Calculated properties

Experimentally, MgTe (P63mc) has a volume of 32.42 Å³/atom (diffraction). wurtzite MgTe was studied in DFT (PBE), where its cell volume per atom equals 35 Å³ per atom. Ti3V2Ge3 in P63/mcm (-1.6% uniaxial strain along [0001]) was studied in MACE-MPA-0 (machine-learned potential), where its cell volume per atom equals 15 Å³ per atom. Within DFT (r2SCAN), ordered GaAs₀.₇₅Sb₀.₂₅ in Pmm2 is found to have a cell volume per atom of 24 Å³ per atom. In the lab, NaNO3 (R-3c) shows a volume of 12.69 Å³/atom (diffraction). Within PET-OMAD-S (machine-learned potential), nitratine (NaNO3) in R-3c is found to have a cell volume per atom of 12 Å³ per atom. Ag₂MnN₂ in P3̄m1 was studied in DFT (r2SCAN), where its cell volume per atom equals 12 Å³ per atom. L12 NbRu₃ in Pm3̄m (at 5 GPa) was studied in r2SCAN+rVV10, where its cell volume per atom equals 14 Å³ per atom. When unstrained KNbO3 (P4mm) is measured, the volume is 12.98 Å³/atom (diffraction). Within DFT (PBEsol), tetragonal perovskite KNbO₃ (uniaxial strain ε = -0.75% along [110]) is found to have a cell volume per atom of 13 Å³ per atom. Pb₃Si₅ in P3m1 was studied in rev-vdW-DF2, where its cell volume per atom equals 27 Å³ per atom. Within MACE-MPA-0 (machine-learned potential), CsGaOS in Pmm2 is found to have a cell volume per atom of 24 Å³ per atom. Within DFT (PBEsol), CeCdCuO₄ in I4mm is found to have a cell volume per atom of 12 Å³ per atom. Within DFT (PBEsol), NaLiTa₂S₆ in R32 (at 20 GPa) is found to have a cell volume per atom of 17 Å³ per atom. Within DFT (r2SCAN), PtBiSb in R3 (-1% biaxial strain in the (0001) plane) is found to have a cell volume per atom of 24 Å³ per atom.